Calculated properties

With SevenNet-l3i5 (machine-learned potential), we obtain for Ta₃WSi₂ in C2, monoclinic (+1.2% shear strain between [001] and [010]) an E(ε) − E(0) of 0.642 meV atom⁻¹ and a tangential stress of 1.085 GPa.
Calculations on NaBiTe2 in R-3m with DFT (r2SCAN) yield an average volume per atom of 33.0 Å^3/atom.
Calculations on Li₄AgF₅ in C2/m, monoclinic (+1.5% biaxial strain in the (001) plane, other dimensions held) with DFT (PBEsol) (remark: doubtful) yield a directionally averaged hole effective mass (harmonic mean) of 7.672 m0.
In experiments on FeP (Pnma), the volume is 11.80 Å³/atom (diffraction). With SevenNet-0 (machine-learned potential), we obtain for murashkoite (FeP) (remark: doubtful: it relaxed to a cell whose proportions differ from the given one's by over 8%) an average volume per atom of 11.4 Å^3/atom.
With DFT (LDA), we obtain for GeBi₂Se₂Te₂ in R3̄m, rhombohedral an enthalpy of formation of -0.10 eV/atom.
Calculations on B₆N₅P in Cm, monoclinic with revPBE (remark: doubtful: it includes the strain energy of another functional's geometry) yield an enthalpy of formation of -0.80 eV/atom.
Calculations on Ge₃Cl₈ in P2₁/c, monoclinic (+1.6% uniaxial strain along [010]) with rSCAN yield a calculated VBM–CBM gap of 1.81 eV.
Calculations on MnFeCo₃Ni₃ in R3̄m, rhombohedral (+1.6% biaxial strain in the (0001) plane) with DFT (LDA) yield an electronic density of states near the Fermi level (within about 0.2 eV) of 1.325 states/eV per atom, a spin polarization around the Fermi energy of -7.74 % and a maximum local spin moment of 2.624 μB.
With PBE+D3(BJ), we obtain for In₂Ga₂AlSb₅ in Imm2, orthorhombic a G_VRH of 25.07 GPa, a Young's modulus E in the Hill approximation of 63.61 GPa, a Poisson's ratio (Hill) of 0.269, an empirically predicted hardness HV of 3.786 GPa, a longitudinal wave velocity of the polycrystalline aggregate of 3.878 km/s and an aggregate shear-wave velocity VS of 2.181 km/s.
Calculations on Al₃As₂Sb in I4̄m2, tetragonal with DFT (PBE) yield a ρ of 3.807 g/cm^3, an average nearest-neighbour interatomic distance of 2.533 Å, a lattice constant a of 4.174 Å and an average Al-site bond length (4 nearest neighbors) of 2.555 Å.
With DFT (PBEsol), we obtain for Si₂CGe in Pmn2₁, orthorhombic (+2.4% shear strain between [001] and [010]) an average nearest-neighbour interatomic distance of 2.015 Å, a minimum first-shell coordination distance d_min of Si of 1.903 Å and a largest Si–ligand distance in the first coordination shell of 1.982 Å.
Experiment gives GaSe (P63mc) a band gap of 2.3 eV (film, 3 layers, 77 K, scanning tunnelling spectroscopy). With DFT (LDA), we obtain for δ-GaSe (+1% uniaxial strain along [11-20]) a calculated Eg^dir of 0.646 eV.
With DFT (r2SCAN), we obtain for Ge₂HfTiO₆ in I4mm, tetragonal an enthalpy of formation of -2.36 eV/atom.
Calculations on an atomically thin sheet of WSeTe (-2.4% biaxial strain in its plane) with r²SCAN+rVV10 yield a CBM depth below vacuum of 3.49 eV.
Calculations on La₂NiSiSe₆ in P4/mmm, tetragonal with DFT (PBEsol) yield an average volume per atom of 21.9 Å^3/atom.
With r²SCAN+rVV10, we obtain for MnMg₂S₃ in I4̄m2, tetragonal an electron band mass of 0.78 m0.
With hybrid DFT (HSE06), we obtain for cubic CsO₄Cl in F4̄3m, cubic a calculated Eg^dir of 7.060 eV.
With MACE-MPA-0 (machine-learned potential), we obtain for Nb₆WC₂N₅ in P3m1, trigonal a G_VRH of 118.7 GPa, a Young's modulus E in the Hill approximation of 317.6 GPa, an elastic stiffness coefficient c11 of 507.4 GPa, an elastic stiffness coefficient c12 of 242.9 GPa, an elastic stiffness coefficient c13 of 207.7 GPa and an elastic stiffness coefficient c33 of 609.6 GPa.
With MACE-MPA-0 (machine-learned potential), we obtain for In2GaAlSe6 in P-6m2 (remark: without LO-TO splitting) a highest phonon wavenumber at q = 0 (without LO–TO splitting) of 311 cm-1.
Calculations on MnFe₃ in Pm3̄m, cubic with PET-OMat-S (machine-learned potential) yield a frequency of the lowest Γ-point optical mode (negative values denote imaginary frequencies) of 185.7 cm-1.
Calculations on In₂AlPAs₂ in Imm2, orthorhombic with GW (G₀W₀@PBE) yield a calculated Eg^dir of 1.196 eV.
Calculations on Sr₂TiSnO₆ in I4/m, tetragonal with DFT (PBEsol) yield an enthalpy of formation of -2.78 eV/atom.
Calculations on Sr₂MnCoO₆ in P4/mmm, tetragonal (-1% uniaxial strain along [110]) with SevenNet-l3i5 (machine-learned potential) yield an E(ε) − E(0) of -2.842 meV atom⁻¹ and an axial stress under uniaxial loading (tensile positive) of 3.309 GPa.
In experiments on GaP (P63mc), the band gap is 2.19 eV (nanostructure, film, 10 K, photoluminescence excitation). Calculations on wurtzite GaP in P6₃mc, hexagonal (-1.5% biaxial strain in the (0001) plane, other dimensions held) with HSE06@PBE yield a calculated Eg^dir of 2.275 eV.
With PET-MAD-S 1.6 (machine-learned potential), we obtain for Ga₄AlBi₅ in I4̄, tetragonal a frequency of the lowest Γ-point optical mode (negative values denote imaginary frequencies) of 49.33 cm-1.
Calculations on Ti2CN in P4/mmm (+1.6% uniaxial strain along [100], other dimensions held) with GFN1-xTB (tight binding) yield an E(ε) − E(0) of 3.328 meV atom⁻¹ and an axial stress under uniaxial loading (tensile positive) of 6.432 GPa.
With DFT (PBEsol), we obtain for LaBiSc₂O₆ in P3̄m1, trigonal a directionally averaged hole effective mass (harmonic mean) of 1.560 m0.
Calculations on Sc₂AsPO₈ in I4̄m2, tetragonal (+1.5% biaxial strain in the (001) plane) with B3LYP yield a calculated VBM–CBM gap of 6.40 eV.
With r²SCAN+D3(BJ), we obtain for ZrPtAs₂Cl₂ in P2/m, monoclinic (at 3 GPa) a lattice constant a of 5.980 Å, a unit cell dimension b of 3.814 Å, a unit-cell edge length c of 6.262 Å, a ρ of 6.790 g/cm^3, an average nearest-neighbour interatomic distance of 2.467 Å and a minimum first-shell coordination distance d_min of Cl of 2.478 Å.
With DFT (PBEsol), we obtain for HfWO₅ in Pmc2₁, orthorhombic an average volume per atom of 19.2 Å^3/atom.
With TPSS, we obtain for Pb₂TiSnO₆ in Amm2, orthorhombic (+3.6% shear strain between [010] and [001]) (remark: doubtful: the cells may differ in a second way, such as a distortion that only some of them made, so their differences needn't come from the stated change) an electron band mass of 0.36 m0.
With LAK, we obtain for BiScO₃ in P3m1, trigonal a directionally averaged hole effective mass (harmonic mean) of 0.547 m0.